formula, space group, system, measured, functional, remark, result
Sr3Ir4Ga4, I-43m, dilute Bi solute, -, r²SCAN, it replaces Ga; with a chemical potential of -1.1 eV for the replaced atom, solution enthalpy referenced to the pure solute element -0.11 eV
β-Si₃N₄, -, pair made of Al replacing Si and Hf replacing Si, -, HSE06, -, total spin moment for q = 0 1 μB; total spin moment for q = -1 0 μB
NiAs-type TiS, -, "(101̄1) surface plane, a half-occupied layer of Ti termination above S", -, r²SCAN, -, work function Φ 2.8 eV
barium indium gallium fluoride (BaInGaF₆), P3m1, Sn replacing In, -, r²SCAN with HSE06 band edges, further charges may be stable, E(+/−) - E_VBM 3.00 eV; E_CBM - E(+/−) 1.82 eV
iron aluminum silicide (Fe₆AlSi), P4/mmm, "(001) surface plane, FeAl termination above 2 Fe", -, r²SCAN, -, work function Φ 4.6 eV
Bi5Nb2O12, C2/m, "(10-1) surface, ending in O over O and Bi, from the bulk band edges", -, r²SCAN, -, CBM depth below vacuum 2.6 eV
SrS3, Aea2, "(100) surface, ending in S over SrS", -, r²SCAN+rVV10, -, mean of the two principal surface stresses (tension positive) 0.4 N/m
Ruddlesden-Popper K₃Zn₂F₇, -, "In replacing Zn, in the growth that favours it most", -, r²SCAN with HSE06 band edges, -, formation energy at the VBM for charge state +1 -3.37 eV; formation energy at the VBM for charge state 0 2.18 eV; formation energy at the VBM for charge state -1 6.87 eV
wurtzite ZnSe, -, F replacing Se, -, r²SCAN with HSE06 band edges, -, zero-phonon energy for hole capture at a centre of charge -1 1.52 eV; structural relaxation energy after a defect of charge -1 captures a hole 0.66 eV; mean energy of the phonons coupled to hole capture by a centre of charge -1 21 meV; lower bound on the Huang–Rhys factor S for hole capture in charge state -1 31.7; classical barrier ΔEb for non-radiative hole capture in the -1 charge state 0.29 eV; PL peak position for radiative hole capture by the -1 charge state 0.87 eV
barium titanium sulfide (Ba₂TiS₄), P2₁/m, Nb replacing Ti, -, r²SCAN+rVV10 with HSE06 band edges, further charges may be stable, E(+/0) - E_VBM 2.46 eV; E_CBM - E(+/0) 0.84 eV
K2Mg2AsP, P4mm, C on As's site, -, DD-RSH-CAM, -, E(+/0) - E_VBM 0.56 eV; E_CBM - E(+/0) 2.13 eV; E(0/−) - E_VBM 1.54 eV; E_CBM - E(0/−) 1.15 eV
Cu2O, Pn-3m, N on O's site, -, HSE06, shallow levels aren't counted, most positive stable charge state 1 e; minimum stable charge -1 e
chalcopyrite ZnSnP2, I-42d, "(101) surface, ending in half a plane of P over Zn, from the bulk band edges", ZnSnP2 (I-42d): ionisation energy = 5.2 eV, HSE06, -, ionization potential 5.2 eV
Rb₂Ni(H₂P₂O₇)₂·2H₂O, P1̄, "(001) surface plane, O termination above HO", -, r²SCAN+U, -, outward displacement of the outermost O atoms relative to the slab centre -0.01 Å
lithium barium gallium sulfide (LiBa₂GaS₄), P2₁/m, "(104̄) surface plane, a half-occupied layer of LiBa₂GaS₄ termination above LiBa₂GaS₄", -, r²SCAN+rVV10, -, surface energy 0.8 J/m²
lanthanum yttrium sulfide (LaYS₃), P2₁/m, "(001) surface plane, S termination above Y, from the bulk band edges", -, r²SCAN, -, CBM depth below vacuum 4.2 eV
SrMg2InGe, I4mm, "(103) surface, ending in Mg over Ge and, on the other side, ending in Mg over In", -, r²SCAN, -, average surface formation energy 0.72 J/m²; mean tensile surface stress τ (in-plane average) 0.9 N/m
Ag₆SbF₁₂, R3̄, "(0001) surface plane, 3 F termination above 3 F and 3 Ag", -, r²SCAN, -, surface energy 0.2 J/m²
zinc-blende GaP, F4̄3m, pair made of Te replacing P and a Ga monovacancy, -, HSE06, another spin is within 0.1 eV, total spin moment for q = +1 3 μB; total spin moment for q = 0 2 μB
Cu₂BeSiTe₄, I4̄2m, "Ni replacing Cu, in the growth that favours it most", -, r²SCAN+rVV10 with HSE06 band edges, -, defect formation energy E^f for a mid-gap Fermi level 1.35 eV
O3-NaRhO₂, R3̄m, Rh on the Na site, -, DD-RSH-CAM, further charges may be stable, E(+/0) - E_VBM 1.63 eV; E_CBM - E(+/0) 2.73 eV
yttrium copper sulfide (YCuS₂), Pnma, "S monovacancy, site 4c at 0.3 0.25 0.26", -, r²SCAN with HSE06 band edges, further charges may be stable, E(2+/0) - E_VBM 1.31 eV; E_CBM - E(2+/0) 1.36 eV
InP, -, "Mg migration by the vacancy mechanism, zinc-blende, on In's site, paired with a vacancy of In, charge -4", -, HSE06, "The guest and the vacancy have formal charges of one sign, so they may repel, and be kept together only by the definition; In r2SCAN a form with the empty site further from the guest, or the host further rearranged, lies up to 0.2 eV below the lowest compact form; this method missed its lab check", 3D migration barrier 1.70 eV
intermetallic La₃Co₂Zn₂, C2/m, "(201̄) surface plane, La termination above LaZn and, on the other side, LaZn termination above Co", -, r²SCAN, -, average surface formation energy 0.93 J/m²; mean tensile surface stress τ (in-plane average) 0.4 N/m
CuRh2O4, I41/amd, "neutral O vacancy, O-rich", -, r²SCAN, -, energy of formation 2.9 eV
monoclinic Ga₂S₃, -, "Ga monovacancy, site 4a at 0.16 0.4 0.49", -, r²SCAN with HSE06 band edges, further charges may be stable, number of unpaired electrons per defect of charge +2 1; number of unpaired electrons per defect of charge +1 0.00; number of unpaired electrons per defect of charge -1 0.00; number of unpaired electrons per defect of charge -3 0.00
yttrium aluminum oxide (Y₃AlO₆), Cmc2₁, "Zr replacing Y, site 4a at 0 0.1 0, in the growth that favours it most", -, r²SCAN with HSE06 band edges, further charges may be stable, defect formation energy E^f for a mid-gap Fermi level -0.64 eV
half-Heusler TiCoAs, -, "(100) surface plane, a half-occupied layer of Co termination above TiAs, from the bulk band edges", -, HSE06, -, ionization potential 4.4 eV
α-MoO₃, -, "S replacing O, site 4c at 0.23 0.25 0.03, in equilibrium with the phases into which the crystal would decompose", -, r²SCAN+rVV10 with HSE06 band edges, further charges may be stable, formation energy at the VBM for charge state +4 -2.45 eV; formation energy at the VBM for charge state +3 -0.48 eV; formation energy at the VBM for charge state +2 1.03 eV; formation energy at the VBM for charge state +1 3.21 eV; formation energy at the VBM for charge state 0 4.86 eV
Rb₃AsO₄, Pnma, "(011) surface plane, Rb termination above RbO, from the bulk band edges", -, HSE06, -, ionization potential 5.3 eV
samarium cobalt oxide (SmCoO₃), Pnma, "(100) surface plane, 2 O termination above Sm", -, r²SCAN+U, -, outward displacement of the outermost O atoms relative to the slab centre -0.17 Å
bismuth telluride (Bi₁₀Te₃), R3̄m, -, -, r²SCAN+rVV10, -, theoretical bandgap 0.0 eV